{"compound": "LiLaHfZrO6", "space_group": "I-4", "method": "r²SCAN", "remark": "doubtful: it includes the strain energy of another functional's geometry", "E_form [eV per atom]": -3.51}
{"compound": "ScAgTi2O6", "space_group": "I-42m", "method": "mBJ", "remark": "doubtful", "me* [m_0]": 1.72}
{"compound": "ZnAl2CGe", "space_group": "P3m1", "method": "GGA-PBE", "E_form [eV per atom]": 0.28}
{"compound": "HfZrSi₈C₁₀", "space_group": "Cm", "method": "GGA-PBE", "mean bond length between the Zr site and its 4 nearest neighbours [angstrom]": 2.167}
{"compound": "IrNi₂Si₆", "space_group": "P3̄m1", "method": "r²SCAN", "remark": "doubtful", "N(E) within ~0.2 eV of EF [states/eV per atom]": 0.228}
{"compound": "CsAgO", "space_group": "I4/mmm", "method": "GGA-PBEsol", "me* [m_0]": 0.38}
{"compound": "Zn₂STe", "space_group": "P4̄m2", "method": "PW91", "volume per atom [Å³/atom]": 24.3}
{"compound": "InGaAs₂", "space_group": "Cm", "system": "under uniaxial strain of +0.8% in the [010] direction", "method": "PET-OMat-S (machine-learned potential)", "volume per atom [Å³/atom]": 26.7}
{"compound": "W₂IrNi", "space_group": "Pmmm", "method": "revTPSS", "N(E) within ~0.2 eV of EF [states/eV per atom]": 0.694, "average vF [10⁵ m/s]": 4.021}
{"compound": "LaAlTa₂Se₈", "space_group": "C2", "method": "GGA-PBE", "volume per atom [Å³/atom]": 26.8}
{"compound": "NaCl-type sodium bromide", "system": "at a pressure of 6 GPa", "method": "r²SCAN", "volume per atom [Å³/atom]": 21.9, "expt.": "NaBr (Fm-3m) at ambient pressure: volume = 26.65 Å³/atom (305 K, diffraction)"}
{"compound": "rock salt yttrium monoselenide", "space_group": "Fm3̄m", "method": "TPSS", "N(E) within ~0.2 eV of EF [states/eV per atom]": 0.502, "average vF [10⁵ m/s]": 8.330}
{"compound": "BiSbTe₃", "system": "nanosheet", "method": "HSE06@PBE", "remark": "doubtful", "EA [eV]": 3.65}
{"compound": "Mo₂CrN₃", "space_group": "Cmc2₁", "method": "PET-OMat-S (machine-learned potential)", "bulk modulus B0 [GPa]": 291}
{"compound": "HfGeTi₂O₈", "space_group": "P422", "system": "at a pressure of 20 GPa", "method": "mBJ", "calculated direct band gap [eV]": 2.283}
{"compound": "Ga₂PAs", "space_group": "P3m1", "system": "+4.5% shear, axes [112̄0] and [11̄00]", "method": "GW (G₀W₀@PBEsol)", "calculated electronic band gap [eV]": 1.26, "expt.": "unstrained Ga2PAs (alloy, F-43m): band gap = 2.0 eV (300 K)"}
{"compound": "Ag₂CoAl", "space_group": "P4/mmm", "system": "at a pressure of 4 GPa", "method": "GGA-PBEsol", "lattice parameter a [angstrom]": 3.743, "c-axis lattice parameter [angstrom]": 3.964, "density [g/cm³]": 9.019, "average distance from each atom to its closest neighbor [angstrom]": 2.647, "minimum distance from Al to its nearest neighbors [angstrom]": 2.647, "maximum distance from Al to its first-shell neighbors [angstrom]": 2.726}
{"compound": "lead hafnium oxide", "space_group": "R3m", "system": "(0001) in-plane biaxial strain of +2%, no out-of-plane cell relaxation", "method": "GGA-PBE", "average distance from each atom to its closest neighbor [angstrom]": 2.140, "minimum distance from O to its nearest neighbors [angstrom]": 2.057, "maximum distance from O to its first-shell neighbors [angstrom]": 2.202}
{"compound": "CdZn₃O₄", "space_group": "Pm", "system": "(001) in-plane biaxial strain of -1.5%", "method": "BLYP", "volume per atom [Å³/atom]": 13.6}
{"compound": "Cd2STe", "space_group": "R3m", "method": "GGA-PBEsol", "remark": "without LO-TO splitting", "ω_max(Γ) [cm-1]": 259}
{"compound": "karrooite (magnesium dititanate)", "system": "(001) in-plane biaxial strain of +2%", "method": "GFN1-xTB (tight binding)", "strain energy Es [meV per atom]": 6.479, "mean in-plane stress σ∥ (positive = tensile) [GPa]": 5.049}
{"compound": "Hf₂ZrSe₆", "space_group": "P3̄m1", "system": "(0001) in-plane biaxial strain of +1.6%", "method": "SevenNet-0+D3(BJ) (machine-learned potential)", "lowest optical phonon frequency at Γ (imaginary shown as negative) [cm-1]": 18.20}
{"compound": "Li6BiAs", "space_group": "P4/mmm", "method": "r²SCAN", "remark": "doubtful; without LO-TO splitting", "ω_max(Γ) [cm-1]": 417}
{"compound": "Sc₃AlN", "space_group": "Pm3̄m", "system": "with the lattice vectors of Sc₃InN", "method": "r²SCAN", "Poisson's ratio from the Hill-averaged bulk and shear moduli": 0.170, "speed of sound (longitudinal, polycrystalline) [km/s]": 8.059, "transverse wave speed cT in a polycrystalline solid [km/s]": 5.082, "θD^el [K]": 637.9}
{"compound": "HfTi3", "space_group": "Pmmm", "method": "GGA-PBE", "volume per atom [Å³/atom]": 18.7}
{"compound": "SnGe₇", "space_group": "Pmm2", "system": "(001) in-plane biaxial strain of -0.8%", "method": "GGA-PBE", "lattice parameter a [angstrom]": 4.112, "cell length b [angstrom]": 13.53, "c-axis lattice parameter [angstrom]": 7.211, "density [g/cm³]": 5.192, "average distance from each atom to its closest neighbor [angstrom]": 2.507, "minimum distance from Sn to its nearest neighbors [angstrom]": 2.600}
{"compound": "tetragonal lithium indate", "system": "(001) in-plane biaxial strain of -1.2%", "method": "GGA-PBE", "volume per atom [Å³/atom]": 11.4}
{"compound": "tellurium", "space_group": "P3₁21", "system": "at a pressure of 4 GPa", "method": "r²SCAN", "remark": "doubtful", "ΔH relative to Pm3̄m [meV per atom]": -38.01}
{"compound": "In₅AlP₆", "space_group": "Cm", "method": "RPBE", "hole eff. mass (directional harmonic avg.) [m_0]": 0.203}
{"compound": "B2 NiSi", "space_group": "Pm-3m", "method": "GGA-PBE", "remark": "without LO-TO splitting", "ω_max(Γ) [cm-1]": 224, "expt.": "NiSi (Pnma): highest zone-centre phonon = 398 cm⁻¹ (film, Raman scattering at room temperature)"}
{"compound": "InSn₅", "space_group": "F222", "method": "PET-OMat-S (machine-learned potential)", "E_form [eV per atom]": 0.02}
{"compound": "Sc₂AlBN₄", "space_group": "Cm", "method": "GGA-PBEsol", "remark": "doubtful", "me* [m_0]": 0.97}